Relaxed structures from a DFT study of Pb on Bi's site in Bi2Te3 (R-3m)

They can include metastable forms and reference structures, such as a clean host or a free molecule. Learned potentials proposed many of the starting structures, and made any amorphous part.

A periodic cell (Bi19PbTe30, charge -1), relaxed in r2SCAN+rVV10:
50
Lattice="-10.9873 3.8061 0 -2.1975 6.3435 -10.4599 -2.1975 -8.8809 -10.4599" pbc="T T T"
Bi -13.19 -0.026 -18.875
Bi -8.79 0.01 -18.858
Te -11.012 -1.326 -17.132
Te -6.613 -1.309 -17.122
Te -13.211 2.477 -17.131
Te -8.847 2.464 -17.103
Te -13.16 -2.483 -14.269
Te -8.769 -2.482 -14.27
Te -4.371 -2.481 -14.266
Te -10.974 1.327 -14.271
Te -6.564 1.319 -14.285
Te -13.147 5.122 -14.253
Bi -10.986 -3.773 -12.525
Bi -6.578 -3.781 -12.513
Bi -13.163 0.038 -12.521
Bi -8.772 0.025 -12.519
Bi -4.386 0.019 -12.517
Bi -10.998 3.812 -12.499
Bi -6.59 3.83 -12.533
Bi -13.191 7.635 -12.532
Te -8.787 -5.068 -10.462
Te -4.386 -5.099 -10.502
Te -10.987 -1.261 -10.475
Te -6.616 -1.242 -10.494
Te -8.784 2.537 -10.467
Te -4.395 2.539 -10.466
Te -13.171 2.554 -10.486
Te -10.995 6.347 -10.471
Te -6.597 6.337 -10.47
Bi -2.194 -6.34 -8.392
Bi -8.776 -2.576 -8.393
Pb -4.396 -2.549 -8.392
Bi -11.007 1.228 -8.384
Bi -6.58 1.236 -8.382
Bi -2.238 1.235 -8.374
Bi -8.808 5.049 -8.419
Bi -4.401 5.065 -8.414
Te -8.805 -0.055 -6.652
Te -11.027 3.743 -6.653
Te -6.621 3.768 -6.672
Te -2.218 3.768 -6.665
Te -2.176 -3.891 -6.628
Te -4.425 0.016 -6.6
Te -6.571 -1.218 -3.813
Te -2.18 -1.227 -3.831
Te -8.767 2.594 -3.808
Te -4.373 2.604 -3.802
Bi -6.594 1.275 -2.071
Bi -2.196 1.309 -2.053
Te -10.985 3.808 -0.013

A periodic cell (Bi19PbTe30, charge +1), relaxed in r2SCAN+rVV10:
50
Lattice="-10.9873 3.8061 0 -2.1975 6.3435 -10.4599 -2.1975 -8.8809 -10.4599" pbc="T T T"
Te -4.387 -2.498 -20.846
Bi -13.146 -0.079 -18.844
Bi -8.817 0.033 -18.83
Te -13.281 2.51 -17.175
Te -10.984 -1.292 -17.072
Te -6.616 -1.295 -17.118
Te -8.802 -2.486 -14.356
Te -11.058 1.372 -14.37
Te -13.167 -2.493 -14.27
Te -4.419 -2.471 -14.317
Te -6.611 1.378 -14.28
Te -13.213 5.143 -14.287
Te -8.712 5.087 -14.199
Bi -8.868 0.019 -12.656
Bi -6.62 -3.812 -12.611
Bi -13.205 0.048 -12.561
Bi -11.069 3.81 -12.603
Bi -10.965 -3.742 -12.518
Bi -4.483 0.002 -12.541
Bi -13.081 7.518 -12.45
Bi -6.541 3.817 -12.421
Te -6.78 -1.223 -10.66
Te -4.443 -5.071 -10.551
Te -8.794 -5.073 -10.471
Te -11.056 -1.224 -10.506
Te -13.196 2.585 -10.519
Te -8.737 2.501 -10.356
Te -4.335 2.491 -10.379
Te -10.879 6.279 -10.378
Te -6.528 6.35 -10.42
Pb -4.666 -2.6 -8.783
Bi -2.257 -6.525 -8.57
Bi -6.706 1.216 -8.493
Bi -8.884 -2.568 -8.432
Bi -11.082 1.36 -8.361
Bi -8.689 5.092 -8.361
Bi -2.092 1.199 -8.334
Bi -4.408 4.984 -8.336
Te -6.709 -3.805 -6.694
Te -8.863 -0.043 -6.675
Te -6.572 3.642 -6.639
Te -2.185 3.721 -6.613
Te -10.845 3.805 -6.615
Te -2.578 -3.032 -6.531
Te -3.927 -0.482 -6.417
Te -4.348 2.491 -3.865
Te -8.73 2.546 -3.738
Te -2.005 -1.246 -3.593
Bi -6.531 1.257 -2.018
Bi -2.183 1.314 -2.03

A periodic cell (Bi19PbTe30, charge +3), relaxed in r2SCAN+rVV10:
50
Lattice="-10.9873 3.8061 0 -2.1975 6.3435 -10.4599 -2.1975 -8.8809 -10.4599" pbc="T T T"
Bi -13.125 -0.064 -18.875
Bi -8.809 -0.008 -18.858
Te -13.273 2.464 -17.175
Te -10.968 -1.278 -17.069
Te -6.599 -1.304 -17.132
Te -8.807 -2.524 -14.387
Te -11.007 1.325 -14.388
Te -13.157 -2.491 -14.298
Te -4.392 -2.475 -14.318
Te -13.183 5.05 -14.292
Te -6.619 1.292 -14.213
Te -8.71 5.055 -14.228
Bi -8.929 -0.063 -12.691
Bi -6.624 -3.793 -12.627
Bi -13.174 0.054 -12.59
Bi -11.03 3.766 -12.605
Bi -10.971 -3.763 -12.506
Bi -4.441 -0.028 -12.49
Bi -12.971 7.396 -12.453
Bi -6.645 3.723 -12.393
Te -4.406 -5.128 -10.614
Te -8.781 -5.079 -10.493
Te -11.036 -1.274 -10.507
Te -6.707 -1.266 -10.543
Te -13.163 2.524 -10.494
Te -10.863 6.275 -10.46
Te -6.522 6.341 -10.46
Te -4.349 2.485 -10.395
Te -13.178 10.133 -10.441
Te -8.843 2.463 -10.27
Pb -4.683 -2.579 -8.776
Bi -2.211 -6.607 -8.606
Bi -6.706 1.222 -8.496
Bi -8.888 -2.576 -8.415
Bi -2.093 1.28 -8.408
Bi -11.014 1.427 -8.262
Bi -4.403 5.009 -8.348
Bi -8.631 5.121 -8.323
Te -6.676 -3.839 -6.721
Te -8.822 -0.064 -6.645
Te -6.571 3.665 -6.639
Te -2.168 3.748 -6.647
Te -10.855 3.889 -6.611
Te -4.168 -0.145 -6.539
Te -2.752 -2.545 -6.107
Te -4.369 2.59 -3.87
Te -8.741 2.513 -3.765
Te -2.077 -1.444 -3.634
Bi -2.212 1.46 -2.077
Bi -6.521 1.265 -2.049

A periodic cell (Bi19PbTe30, charge +2, atomic moments summing to 0.6 μB), relaxed in r2SCAN+rVV10:
50
Lattice="-10.9873 3.8061 0 -2.1975 6.3435 -10.4599 -2.1975 -8.8809 -10.4599" pbc="T T T"
Te -4.382 -2.51 -20.849
Bi -13.139 -0.07 -18.845
Bi -8.81 0.02 -18.838
Te -13.274 2.506 -17.163
Te -10.969 -1.282 -17.061
Te -6.614 -1.296 -17.116
Te -8.807 -2.493 -14.354
Te -11.052 1.356 -14.366
Te -13.168 -2.5 -14.27
Te -4.423 -2.478 -14.323
Te -6.613 1.359 -14.261
Te -13.228 5.132 -14.3
Te -8.729 5.08 -14.223
Bi -8.896 0.008 -12.654
Bi -6.627 -3.816 -12.609
Bi -13.212 0.041 -12.569
Bi -11.084 3.82 -12.623
Bi -10.969 -3.748 -12.508
Bi -4.484 -0.011 -12.528
Bi -13.085 7.509 -12.474
Bi -6.569 3.805 -12.431
Te -4.435 -5.08 -10.556
Te -6.746 -1.251 -10.621
Te -8.793 -5.08 -10.474
Te -11.048 -1.233 -10.5
Te -13.183 2.571 -10.514
Te -4.345 2.498 -10.394
Te -10.894 6.29 -10.394
Te -6.526 6.351 -10.43
Te -8.742 2.498 -10.341
Pb -4.66 -2.598 -8.757
Bi -2.245 -6.542 -8.568
Bi -6.706 1.241 -8.501
Bi -8.881 -2.568 -8.419
Bi -2.082 1.213 -8.351
Bi -11.051 1.374 -8.343
Bi -4.396 4.991 -8.331
Bi -8.676 5.116 -8.348
Te -6.688 -3.816 -6.696
Te -8.843 -0.045 -6.666
Te -6.571 3.661 -6.638
Te -2.174 3.72 -6.615
Te -10.843 3.828 -6.612
Te -2.56 -2.977 -6.466
Te -3.95 -0.456 -6.437
Te -4.355 2.502 -3.866
Te -8.739 2.544 -3.749
Te -2.039 -1.265 -3.635
Bi -6.543 1.258 -2.03
Bi -2.2 1.33 -2.05

A periodic cell (Bi37PbTe57, charge -1), relaxed in r2SCAN+rVV10:
95
Lattice="-4.3949 10.1496 -10.4599 -15.3822 3.8061 0 -4.3949 12.687 10.4599" pbc="T T T"
Bi -17.587 12.682 -8.417
Bi -13.187 12.686 -8.415
Bi -8.795 12.693 -8.42
Te -4.401 7.607 -6.697
Te -15.387 11.42 -6.693
Te -10.989 11.423 -6.698
Te -6.599 11.42 -6.698
Te -17.584 15.224 -6.7
Te -13.196 15.218 -6.697
Te -8.794 15.232 -6.688
Te -10.983 6.341 -3.759
Te -6.588 6.34 -3.758
Te -4.392 10.15 -3.752
Te -17.575 10.154 -3.755
Te -13.185 10.151 -3.756
Te -8.786 10.15 -3.758
Te -15.384 13.958 -3.754
Te -10.992 13.959 -3.767
Te -6.586 13.954 -3.758
Te -13.191 17.755 -3.752
Te -8.785 17.758 -3.765
Te -17.574 17.76 -3.748
Bi -13.184 5.075 -2.043
Bi -8.778 5.077 -2.04
Bi -4.388 5.099 -2.021
Bi -15.383 8.885 -2.033
Bi -10.979 8.888 -2.042
Bi -6.579 8.887 -2.026
Bi -17.574 12.697 -2.023
Bi -13.169 12.695 -2.041
Bi -8.768 12.682 -2.023
Bi -19.768 16.489 -2.023
Bi -15.39 16.483 -2.015
Bi -10.996 16.481 -2.043
Bi -6.593 16.49 -2.044
Bi -17.572 20.294 -2.029
Bi -13.19 20.279 -2.041
Bi -8.797 20.295 -2.049
Te -10.99 3.801 0.001
Te -6.595 3.799 -0.002
Te -2.198 3.802 0.001
Te -13.186 7.609 0.001
Te -8.791 7.607 0
Te -4.397 7.58 -0.025
Te -15.384 11.425 0.008
Te -10.989 11.415 -0.004
Te -6.62 11.43 -0.029
Te -17.56 15.236 -0.017
Te -13.177 15.222 0.003
Te -8.789 15.227 -0.001
Te -19.78 19.027 0.014
Te -15.374 19.031 0.013
Te -10.987 19.029 0.006
Te -21.974 22.834 0.003
Te -17.581 22.832 0.008
Te -13.182 22.838 0.004
Te -8.789 22.83 0.002
Bi -15.39 6.34 2.041
Bi -10.989 6.339 2.045
Bi -13.182 10.144 2.042
Bi -10.984 13.942 2.039
Bi -13.202 17.746 2.042
Bi -8.798 17.748 2.043
Bi -19.784 21.565 2.048
Bi -15.389 21.561 2.044
Bi -10.996 21.559 2.044
Bi -6.597 6.372 2.074
Bi -8.765 10.125 2.072
Pb -4.399 10.145 2.077
Bi -17.578 10.178 2.072
Bi -15.413 13.929 2.072
Bi -6.573 13.935 2.075
Bi -17.618 17.741 2.078
Te -6.652 8.845 3.812
Te -15.379 8.872 3.761
Te -10.996 8.877 3.763
Te -17.525 12.653 3.815
Te -13.176 12.682 3.761
Te -8.788 12.673 3.772
Te -15.391 16.484 3.773
Te -10.99 16.481 3.763
Te -6.604 16.495 3.767
Te -19.783 16.554 3.817
Te -17.579 20.307 3.766
Te -13.191 20.292 3.766
Te -15.362 11.405 6.71
Te -10.987 11.408 6.708
Te -6.589 11.412 6.698
Te -17.577 15.218 6.696
Te -13.179 15.218 6.704
Te -8.786 15.212 6.696
Te -19.775 19.045 6.71
Bi -15.378 13.949 8.418
Bi -10.971 13.964 8.421
Bi -6.598 13.964 8.417

A periodic cell (Bi19PbTe30, charge -1), relaxed in HSE06:
50
Lattice="-10.9873 3.8061 0 -2.1975 6.3435 -10.4599 -2.1975 -8.8809 -10.4599" pbc="T T T"
Bi -13.189 -0.024 -18.887
Bi -8.792 0.012 -18.865
Te -11.013 -1.321 -17.166
Te -6.612 -1.304 -17.154
Te -13.204 2.487 -17.163
Te -8.867 2.454 -17.117
Te -6.569 1.314 -14.251
Te -13.163 -2.489 -14.24
Te -8.771 -2.488 -14.239
Te -4.374 -2.488 -14.234
Te -10.982 1.319 -14.243
Te -13.151 5.112 -14.224
Bi -10.987 -3.776 -12.519
Bi -6.58 -3.78 -12.502
Bi -13.165 0.036 -12.508
Bi -8.774 0.027 -12.509
Bi -4.39 0.02 -12.507
Bi -10.993 3.811 -12.491
Bi -6.595 3.832 -12.523
Bi -13.193 7.634 -12.523
Te -8.788 -5.068 -10.464
Te -4.395 -5.109 -10.506
Te -10.986 -1.263 -10.475
Te -6.622 -1.238 -10.497
Te -8.785 2.537 -10.467
Te -4.395 2.542 -10.464
Te -13.161 2.558 -10.492
Te -10.99 6.349 -10.472
Te -6.596 6.337 -10.474
Bi -2.189 -6.336 -8.398
Bi -8.769 -2.578 -8.403
Pb -4.397 -2.553 -8.396
Bi -11.004 1.227 -8.392
Bi -6.576 1.238 -8.391
Bi -2.235 1.234 -8.384
Bi -8.805 5.048 -8.431
Bi -4.401 5.066 -8.424
Te -8.799 -0.05 -6.684
Te -11.016 3.752 -6.686
Te -6.62 3.776 -6.7
Te -2.217 3.775 -6.697
Te -2.151 -3.897 -6.648
Te -4.42 0.048 -6.625
Te -6.565 -1.215 -3.789
Te -2.183 -1.241 -3.796
Te -8.771 2.585 -3.783
Te -4.379 2.599 -3.77
Bi -6.598 1.275 -2.061
Bi -2.199 1.31 -2.045
Te -10.989 3.805 -0.016

A periodic cell (Bi19PbTe30, net moment 1 μB), relaxed in HSE06:
50
Lattice="-10.9873 3.8061 0 -2.1975 6.3435 -10.4599 -2.1975 -8.8809 -10.4599" pbc="T T T"
Bi -13.173 -0.02 -18.881
Bi -8.777 0.011 -18.855
Te -10.998 -1.314 -17.16
Te -6.6 -1.305 -17.138
Te -13.183 2.487 -17.15
Te -8.824 2.471 -17.119
Te -6.577 1.306 -14.255
Te -8.785 5.116 -14.252
Te -13.166 -2.493 -14.243
Te -8.775 -2.494 -14.246
Te -4.374 -2.501 -14.245
Te -10.986 1.304 -14.242
Te -13.164 5.113 -14.227
Bi -10.991 -3.78 -12.521
Bi -6.592 -3.771 -12.508
Bi -13.173 0.028 -12.502
Bi -8.787 0.025 -12.508
Bi -4.398 0.013 -12.511
Bi -11.006 3.805 -12.497
Bi -6.603 3.835 -12.529
Bi -13.196 7.63 -12.526
Te -2.2 -8.868 -10.472
Te -8.784 -5.068 -10.463
Te -4.391 -5.086 -10.488
Te -10.98 -1.268 -10.465
Te -6.603 -1.258 -10.489
Te -8.783 2.532 -10.464
Te -4.398 2.54 -10.468
Te -13.167 2.553 -10.484
Te -10.988 6.35 -10.47
Te -6.589 6.341 -10.473
Bi -2.169 -6.347 -8.381
Bi -8.752 -2.577 -8.401
Pb -4.368 -2.567 -8.378
Bi -10.984 1.232 -8.385
Bi -2.21 1.233 -8.391
Bi -6.57 1.251 -8.389
Bi -8.792 5.061 -8.433
Bi -4.389 5.069 -8.423
Te -8.783 -0.045 -6.675
Te -10.998 3.767 -6.682
Te -6.609 3.781 -6.695
Te -2.205 3.777 -6.696
Te -2.153 -3.878 -6.642
Te -4.409 0.033 -6.62
Te -2.185 -1.239 -3.802
Te -8.782 2.579 -3.79
Te -4.379 2.582 -3.801
Bi -6.604 1.274 -2.08
Bi -2.199 1.301 -2.062

A periodic cell (Bi19PbTe30, charge +1), relaxed in HSE06:
50
Lattice="-10.9873 3.8061 0 -2.1975 6.3435 -10.4599 -2.1975 -8.8809 -10.4599" pbc="T T T"
Te -4.388 -2.497 -20.849
Bi -13.144 -0.089 -18.846
Bi -8.817 0.025 -18.83
Te -13.274 2.493 -17.193
Te -10.979 -1.299 -17.088
Te -6.618 -1.312 -17.144
Te -13.166 -2.491 -14.252
Te -8.814 -2.482 -14.335
Te -4.419 -2.466 -14.294
Te -11.059 1.375 -14.35
Te -6.615 1.381 -14.236
Te -13.192 5.148 -14.228
Te -8.706 5.083 -14.167
Bi -8.87 0.015 -12.652
Bi -6.624 -3.805 -12.612
Bi -13.201 0.049 -12.559
Bi -11.067 3.806 -12.604
Bi -10.968 -3.734 -12.514
Bi -4.486 0 -12.536
Bi -6.539 3.824 -12.417
Bi -13.091 7.529 -12.45
Te -6.78 -1.214 -10.657
Te -4.442 -5.09 -10.563
Te -8.796 -5.075 -10.468
Te -11.054 -1.223 -10.506
Te -13.183 2.589 -10.522
Te -8.74 2.505 -10.367
Te -4.339 2.491 -10.377
Te -10.88 6.281 -10.382
Te -6.529 6.346 -10.423
Pb -4.662 -2.605 -8.787
Bi -2.251 -6.566 -8.582
Bi -6.758 1.25 -8.527
Bi -8.887 -2.577 -8.427
Bi -11.07 1.379 -8.378
Bi -8.702 5.089 -8.366
Bi -2.078 1.197 -8.344
Bi -4.402 4.975 -8.341
Te -6.725 -3.825 -6.715
Te -8.875 -0.04 -6.712
Te -6.576 3.656 -6.667
Te -2.178 3.711 -6.632
Te -10.86 3.798 -6.632
Te -2.542 -2.978 -6.544
Te -3.874 -0.495 -6.431
Te -4.355 2.507 -3.83
Te -8.74 2.554 -3.705
Te -2.015 -1.253 -3.565
Bi -6.536 1.261 -2.019
Bi -2.184 1.308 -2.039

A periodic cell (Bi19PbTe30, charge +3), relaxed in HSE06:
50
Lattice="-10.9873 3.8061 0 -2.1975 6.3435 -10.4599 -2.1975 -8.8809 -10.4599" pbc="T T T"
Te -4.394 -2.545 -20.899
Bi -13.125 -0.07 -18.876
Bi -8.814 -0.021 -18.851
Te -6.605 -1.333 -17.153
Te -13.266 2.444 -17.193
Te -10.975 -1.281 -17.083
Te -8.81 -2.52 -14.37
Te -10.999 1.312 -14.364
Te -13.158 -2.48 -14.284
Te -4.389 -2.467 -14.295
Te -6.624 1.279 -14.18
Te -13.159 5.048 -14.249
Te -8.712 5.051 -14.205
Bi -8.933 -0.076 -12.683
Bi -6.63 -3.784 -12.629
Bi -13.17 0.056 -12.58
Bi -11.032 3.76 -12.605
Bi -10.975 -3.756 -12.506
Bi -4.444 -0.032 -12.485
Bi -6.658 3.714 -12.403
Bi -12.945 7.38 -12.442
Te -4.407 -5.139 -10.621
Te -8.784 -5.078 -10.495
Te -11.037 -1.28 -10.507
Te -6.692 -1.262 -10.535
Te -13.15 2.53 -10.496
Te -10.865 6.281 -10.472
Te -6.522 6.337 -10.474
Te -4.353 2.482 -10.394
Te -8.841 2.458 -10.26
Pb -4.695 -2.579 -8.777
Bi -2.209 -6.648 -8.607
Bi -6.734 1.242 -8.52
Bi -8.886 -2.586 -8.412
Bi -2.085 1.287 -8.421
Bi -4.408 4.994 -8.357
Bi -10.98 1.452 -8.291
Bi -8.623 5.14 -8.327
Te -6.688 -3.858 -6.74
Te -8.821 -0.056 -6.677
Te -6.591 3.682 -6.664
Te -2.169 3.744 -6.67
Te -10.842 3.901 -6.653
Te -4.146 -0.151 -6.569
Te -2.733 -2.473 -6.063
Te -4.38 2.615 -3.856
Te -8.746 2.514 -3.742
Te -2.098 -1.484 -3.604
Bi -2.222 1.504 -2.081
Bi -6.523 1.266 -2.049

A periodic cell (Bi19PbTe30, charge +2, net moment 1 μB), relaxed in HSE06 with forces of up to 0.12 eV/Å left:
50
Lattice="-10.9873 3.8061 0 -2.1975 6.3435 -10.4599 -2.1975 -8.8809 -10.4599" pbc="T T T"
Te -4.386 -2.508 -20.853
Bi -13.14 -0.079 -18.849
Bi -8.812 0.006 -18.836
Te -13.264 2.488 -17.182
Te -10.97 -1.289 -17.083
Te -6.611 -1.311 -17.139
Te -13.167 -2.495 -14.254
Te -8.816 -2.488 -14.332
Te -4.418 -2.472 -14.297
Te -11.048 1.356 -14.346
Te -6.614 1.36 -14.213
Te -13.206 5.135 -14.242
Te -8.728 5.072 -14.187
Bi -8.899 0.004 -12.65
Bi -6.632 -3.805 -12.61
Bi -13.204 0.043 -12.566
Bi -11.081 3.813 -12.618
Bi -10.972 -3.742 -12.505
Bi -4.48 -0.012 -12.52
Bi -13.091 7.517 -12.473
Bi -6.569 3.81 -12.426
Te -4.435 -5.096 -10.565
Te -6.738 -1.244 -10.615
Te -8.794 -5.08 -10.471
Te -11.043 -1.232 -10.499
Te -13.173 2.575 -10.513
Te -4.35 2.497 -10.394
Te -10.896 6.295 -10.4
Te -6.529 6.347 -10.433
Te -8.744 2.498 -10.348
Pb -4.657 -2.61 -8.761
Bi -2.235 -6.584 -8.579
Bi -6.746 1.269 -8.527
Bi -8.884 -2.572 -8.415
Bi -2.072 1.216 -8.364
Bi -11.04 1.394 -8.356
Bi -8.689 5.114 -8.355
Bi -4.394 4.984 -8.335
Te -6.703 -3.834 -6.723
Te -8.853 -0.036 -6.701
Te -6.582 3.672 -6.669
Te -2.169 3.714 -6.634
Te -10.859 3.826 -6.633
Te -2.538 -2.914 -6.478
Te -3.91 -0.458 -6.457
Te -4.358 2.515 -3.832
Te -8.751 2.547 -3.721
Te -2.052 -1.278 -3.611
Bi -2.2 1.325 -2.061
Bi -6.548 1.261 -2.032

A periodic cell (Bi19PbTe30, charge -1), relaxed in DD-RSH-CAM:
50
Lattice="-10.9873 3.8061 0 -2.1975 6.3435 -10.4599 -2.1975 -8.8809 -10.4599" pbc="T T T"
Bi -13.19 -0.026 -18.875
Bi -8.79 0.01 -18.858
Te -11.012 -1.326 -17.132
Te -6.613 -1.309 -17.122
Te -13.211 2.477 -17.131
Te -8.847 2.464 -17.103
Te -13.16 -2.483 -14.269
Te -8.769 -2.482 -14.27
Te -4.371 -2.481 -14.266
Te -10.974 1.327 -14.271
Te -6.564 1.319 -14.285
Te -13.147 5.122 -14.253
Bi -10.986 -3.773 -12.525
Bi -6.578 -3.781 -12.513
Bi -13.163 0.038 -12.521
Bi -8.772 0.025 -12.519
Bi -4.386 0.019 -12.517
Bi -10.998 3.812 -12.499
Bi -6.59 3.83 -12.533
Bi -13.191 7.635 -12.532
Te -8.787 -5.068 -10.462
Te -4.386 -5.099 -10.502
Te -10.987 -1.261 -10.475
Te -6.616 -1.242 -10.494
Te -8.784 2.537 -10.467
Te -4.395 2.539 -10.466
Te -13.171 2.554 -10.486
Te -10.995 6.347 -10.471
Te -6.597 6.337 -10.47
Bi -2.194 -6.34 -8.392
Bi -8.776 -2.576 -8.393
Pb -4.396 -2.549 -8.392
Bi -11.007 1.228 -8.384
Bi -6.58 1.236 -8.382
Bi -2.238 1.235 -8.374
Bi -8.808 5.049 -8.419
Bi -4.401 5.065 -8.414
Te -8.805 -0.055 -6.652
Te -11.027 3.743 -6.653
Te -6.621 3.768 -6.672
Te -2.218 3.768 -6.665
Te -2.176 -3.891 -6.628
Te -4.425 0.016 -6.6
Te -6.571 -1.218 -3.813
Te -2.18 -1.227 -3.831
Te -8.767 2.594 -3.808
Te -4.373 2.604 -3.802
Bi -6.594 1.275 -2.071
Bi -2.196 1.309 -2.053
Te -10.985 3.808 -0.013

A periodic cell (Bi19PbTe30, net moment 1 μB), relaxed in DD-RSH-CAM:
50
Lattice="-10.9873 3.8061 0 -2.1975 6.3435 -10.4599 -2.1975 -8.8809 -10.4599" pbc="T T T"
Bi -13.174 -0.019 -18.872
Bi -8.779 0.013 -18.845
Te -11.002 -1.32 -17.131
Te -6.603 -1.312 -17.11
Te -13.188 2.479 -17.119
Te -8.827 2.466 -17.09
Te -13.164 -2.484 -14.271
Te -8.773 -2.489 -14.275
Te -4.37 -2.493 -14.275
Te -10.982 1.311 -14.269
Te -6.573 1.313 -14.284
Te -13.162 5.121 -14.255
Bi -10.991 -3.78 -12.53
Bi -6.589 -3.771 -12.517
Bi -13.171 0.029 -12.511
Bi -8.785 0.024 -12.517
Bi -4.396 0.011 -12.52
Bi -11.005 3.805 -12.505
Bi -6.601 3.835 -12.539
Bi -13.195 7.631 -12.534
Te -2.2 -8.868 -10.472
Te -8.783 -5.068 -10.464
Te -4.39 -5.088 -10.489
Te -10.98 -1.266 -10.465
Te -6.604 -1.258 -10.488
Te -8.782 2.533 -10.466
Te -4.397 2.538 -10.469
Te -13.167 2.553 -10.484
Te -6.59 6.341 -10.471
Te -10.988 6.352 -10.469
Bi -2.17 -6.348 -8.373
Bi -8.755 -2.577 -8.391
Pb -4.369 -2.568 -8.37
Bi -10.985 1.233 -8.375
Bi -2.211 1.232 -8.383
Bi -6.572 1.253 -8.379
Bi -8.795 5.061 -8.424
Bi -4.389 5.069 -8.415
Te -11.003 3.76 -6.652
Te -6.612 3.776 -6.667
Te -2.207 3.768 -6.668
Te -2.156 -3.887 -6.613
Te -8.787 -0.051 -6.646
Te -4.412 0.025 -6.593
Te -6.585 -1.223 -3.821
Te -2.18 -1.232 -3.833
Te -8.778 2.587 -3.817
Te -4.376 2.589 -3.83
Bi -6.602 1.273 -2.09
Bi -2.198 1.299 -2.071

A periodic cell (Bi19PbTe30, charge +1), relaxed in DD-RSH-CAM:
50
Lattice="-10.9873 3.8061 0 -2.1975 6.3435 -10.4599 -2.1975 -8.8809 -10.4599" pbc="T T T"
Te -4.389 -2.499 -20.848
Bi -13.147 -0.086 -18.836
Bi -8.817 0.024 -18.82
Te -13.279 2.495 -17.168
Te -10.982 -1.301 -17.061
Te -6.617 -1.311 -17.115
Te -8.809 -2.477 -14.362
Te -11.054 1.378 -14.378
Te -13.164 -2.49 -14.28
Te -4.417 -2.466 -14.323
Te -6.616 1.389 -14.27
Te -13.197 5.151 -14.259
Te -8.705 5.087 -14.193
Bi -8.869 0.019 -12.663
Bi -6.623 -3.808 -12.623
Bi -4.485 0.003 -12.55
Bi -13.199 0.05 -12.571
Bi -11.067 3.807 -12.615
Bi -10.966 -3.735 -12.523
Bi -13.085 7.528 -12.457
Bi -6.538 3.821 -12.425
Te -6.781 -1.216 -10.659
Te -4.443 -5.084 -10.561
Te -8.795 -5.074 -10.467
Te -11.052 -1.224 -10.508
Te -13.189 2.59 -10.522
Te -8.741 2.504 -10.363
Te -4.336 2.492 -10.379
Te -10.88 6.279 -10.38
Te -6.53 6.346 -10.423
Pb -4.662 -2.599 -8.778
Bi -2.254 -6.548 -8.568
Bi -6.734 1.237 -8.504
Bi -8.888 -2.573 -8.419
Bi -11.074 1.368 -8.365
Bi -8.7 5.087 -8.354
Bi -2.087 1.196 -8.33
Bi -4.404 4.978 -8.33
Te -6.719 -3.821 -6.69
Te -8.87 -0.043 -6.681
Te -6.577 3.648 -6.64
Te -2.182 3.71 -6.604
Te -10.86 3.793 -6.606
Te -2.555 -3.001 -6.524
Te -3.901 -0.494 -6.404
Te -4.35 2.501 -3.865
Te -8.735 2.559 -3.735
Te -2.007 -1.248 -3.59
Bi -6.534 1.262 -2.029
Bi -2.181 1.308 -2.045

A periodic cell (Bi19PbTe30, charge +3), relaxed in DD-RSH-CAM:
50
Lattice="-10.9873 3.8061 0 -2.1975 6.3435 -10.4599 -2.1975 -8.8809 -10.4599" pbc="T T T"
Bi -13.13 -0.065 -18.864
Bi -8.812 -0.02 -18.846
Te -13.266 2.454 -17.166
Te -10.972 -1.285 -17.057
Te -6.6 -1.321 -17.129
Te -8.814 -2.511 -14.395
Te -10.995 1.322 -14.4
Te -13.153 -2.483 -14.306
Te -4.389 -2.466 -14.323
Te -13.166 5.062 -14.263
Te -6.623 1.3 -14.199
Te -8.713 5.052 -14.226
Bi -8.932 -0.062 -12.696
Bi -6.63 -3.787 -12.642
Bi -13.166 0.06 -12.599
Bi -11.026 3.758 -12.613
Bi -10.972 -3.76 -12.514
Bi -4.44 -0.025 -12.501
Bi -12.967 7.402 -12.454
Bi -6.65 3.724 -12.399
Te -4.405 -5.137 -10.621
Te -8.783 -5.078 -10.491
Te -11.034 -1.275 -10.506
Te -6.704 -1.261 -10.545
Te -13.159 2.531 -10.5
Te -10.868 6.276 -10.464
Te -6.525 6.338 -10.464
Te -4.349 2.485 -10.395
Te -2.194 6.329 -10.442
Te -8.838 2.46 -10.266
Pb -4.684 -2.577 -8.774
Bi -2.207 -6.639 -8.605
Bi -6.713 1.227 -8.494
Bi -8.886 -2.576 -8.405
Bi -2.094 1.275 -8.402
Bi -11.003 1.435 -8.272
Bi -4.399 5.002 -8.343
Bi -8.64 5.121 -8.315
Te -6.684 -3.857 -6.72
Te -8.828 -0.058 -6.649
Te -6.581 3.671 -6.64
Te -2.168 3.733 -6.64
Te -10.865 3.878 -6.612
Te -4.159 -0.15 -6.53
Te -2.734 -2.513 -6.092
Te -4.37 2.6 -3.882
Te -8.745 2.521 -3.765
Te -2.082 -1.454 -3.63
Bi -6.522 1.267 -2.06
Bi -2.214 1.471 -2.09
